Computed values

crystal & symmetry & case & method & remark & formation energy per atom [eV per atom] & lab value \\
\hline
MnFe3Pt12 & #229 & - & DFT-PBEsol & not the ground state & -0.21 & - \\
HgGaC4N4S4 & #82 & - & MACE-MPA-0 (machine-learned potential) & doubtful: it relaxed to a cell whose proportions differ from the given one's by over 8% & 0.03 & - \\
Pd3Ni3Ag2AuIn6 & #146 & - & DFT (LDA) & doubtful: it includes the strain energy of another functional's geometry & -0.25 & - \\
Tl5Sn3 & #123 & - & TM & - & -0.03 & - \\
TeBr3 & Cm & - & PET-OMAD-S+D3(BJ) (machine-learned potential) & - & -0.57 & - \\
TaNbO5 & P4/nmm & - & DFT (LDA) & doubtful: it includes the strain energy of another functional's geometry & -3.05 & - \\
Ta2Rh2GaAl & #187 & - & DFT-PBEsol & - & -0.56 & - \\
zirconium monosulfide & #189 & - & MACE-MPA-0 (machine-learned potential) & - & -1.24 & - \\
FeNiAl2 & #123 & - & hybrid DFT (HSE06) & doubtful: the reference from which the result counts may be unsound & -0.32 & AlFe0.5Ni0.5 (alloy, Pm-3m): formation enthalpy = -89 kJ/mol (high-temperature direct synthesis calorimetry) \\
RuNi3Rh3Al & #160 & - & SevenNet-0 (machine-learned potential) & - & -0.17 & - \\
Al3S4 & P-43m & - & DFT (LDA) & - & -0.99 & - \\
CoPt2Ni3GeSi5 & #25 & - & r²SCAN-L & doubtful: it includes the strain energy of another functional's geometry & -0.28 & - \\
K2SrCd2Te4 & C2/m & - & DFT (LDA) & doubtful: it includes the strain energy of another functional's geometry & -0.92 & - \\
VMnFeMg & #216 & - & MS-PBEl & doubtful & 0.09 & - \\
Mg5FeS6 & #12 & - & optB88-vdW & doubtful: it includes the strain energy of another functional's geometry & -1.43 & - \\
Ag3NbP2Cl2 & #42 & - & DFT (LDA) & - & -0.27 & - \\
Al2GeS & #122 & - & hybrid DFT (HSE06) & - & -0.48 & - \\
ZnHgS2 & #11 & - & hybrid DFT (HSE06) & doubtful: it includes the strain energy of another functional's geometry & -0.46 & - \\
Nb2SSeTe2 & #156 & P3m1-ordered, unlike-pair fraction 27% & MACE-MPA-0 (machine-learned potential) & doubtful: it includes the strain energy of another functional's geometry & -0.68 & - \\
BaMgAg2Al & #5 & - & DFT (r2SCAN) & - & -0.21 & - \\
La2NiAl4Ge2 & #139 & - & vdW-DF2 & - & -0.59 & - \\
Sc4GaC2Sb & #187 & - & hybrid DFT (HSE06) & - & -0.79 & - \\
ScAl2 & #191 & - & DFT (r2SCAN) & - & -0.50 & ScAl2 (Fd-3m): formation enthalpy = -141.6 kJ/mol (reaction calorimetry) \\
MgC4O4 & #141 & - & DFT-PBEsol & - & -0.99 & - \\